Computed values

DFT (r2SCAN) gives BaYSb (P4/nmm) a density of states within about 0.2 eV of the Fermi level of 0.867 states/eV per atom, a shear modulus (Hill average) of 18.23 GPa, a Young's modulus (Hill average) of 44.94 GPa, an elastic constant C11 of 68.30 GPa, an elastic constant C12 of 26.92 GPa and an elastic constant C13 of 13.20 GPa.
MN12-SX predicts that OsGaTl (I4mm) has a theoretical band gap of 0.00 eV.
DFT (PBEsol) predicts that Ti2TaCu3 (Pmmm) (remark: doubtful) has a Drude plasma energy (mean over directions) of 5.969 eV.
r2SCAN+SOC predicts that Ba2Y2Zn3Ag5 (P1) (remark: doubtful: it includes the strain energy of another functional's geometry) has an energy of mixing from BaYZn4 and BaYAg4 in the Immm structure of -5.744 meV/atom.
r2SCAN+SOC gives Mg2ZrIn5 (C222) (remark: doubtful: it includes the strain energy of another functional's geometry) an energy of formation of -0.15 eV/atom.
hybrid DFT (HSE06) gives HfIrCoAl (F-43m) (remark: without LO-TO splitting) a top optical phonon of 276 cm-1.
DFT (PBEsol) gives MgCd2Zn5Te8 (P3m1) an elastic constant C33 of 87.80 GPa, an elastic constant C44 of 14.33 GPa, a Poisson's ratio (Hill average) of 0.324, a longitudinal speed of sound in a polycrystal of 3.537 km/s, a transverse speed of sound in a polycrystal of 1.807 km/s and an elastic Debye temperature of 193.8 K.
DFT (r2SCAN) predicts that RbAgO2 (Pmmm) (on the lattice of KAgO2) has a theoretical smallest direct gap of 1.560 eV.
SOGGA gives chalcopyrite CuInS2 (under biaxial strain of -3% in the (001) plane) (remark: doubtful: the gap is so narrow that the bands may be crossed or inverted) a theoretical smallest direct gap of 0.027 eV. When unstrained CuInS2 (chalcopyrite, I-42d) is measured, the band gap is 1.53 eV (300 K).
DFT (r2SCAN) gives L21 TiCu2Al an electron-phonon coupling constant λ of 0.282 and an electrons' mean free path at 300 K of 7.516 nm.
MGGAC predicts that CsLiS (P-6m2) (remark: doubtful) has a hole mass (harmonic mean over directions) of 1.538 m_e.
PBEsol+D3(BJ) predicts that ordered Al0.25In0.75Te (Pm-3m) has an energy of formation of -0.24 eV/atom.
MACE-MPA-0 (machine-learned potential) predicts that CsAgOsO4 (I-4) has a bulk modulus of 17 GPa.
mBJ gives 27R-SiC a theoretical band gap of 2.97 eV. Measurements on SiC (3C) find a band gap of 2.3 eV (indirect; same value listed for 0 K and room temperature).
hybrid DFT (HSE06) gives FeC2N2S2 (C2/m) (+1.5% uniaxial strain along [100], other dimensions held) (remark: not the ground state) a theoretical band gap of 2.58 eV. Measurements on unstrained FeC2N2S2 (C2/m) find a band gap of 3.2 eV (powder, diffuse reflectance).
DFT (r2SCAN) gives Ag2CdSnSe3S (Pm) a highest zone-centre vibration of the computed cell of 258.8 cm⁻¹ and an energy of mixing from Ag2CdSnS4 and Ag2CdSnSe4 in the Pm structure of 20.24 meV/atom.